Computed values

1. nickel monoaluminide (NiAl) in Pm-3m, (210)-oriented surface, unreconstructed, vicinal to (110), lowest-energy edge termination in PBEsol at midway chemical potentials, whose least coordinated atom is Al with 8 neighbours, with 0.5 more Al atoms per period than the crystal and its terraces would have: LDA on rescaled PBEsol geometries (remark: not checked against measurements) workfunction 4.51 eV [measured: NiAl (CsCl structure (B2), Pm-3m): work function = 4.81 eV ((110) face, photoemission low-energy cutoff)]
2. pseudomorphic Mg/W(100): r²SCAN+rVV10 lattice mismatch strain of the film against fcc (100) at the same volume per atom (positive if the film is stretched) -0.2 %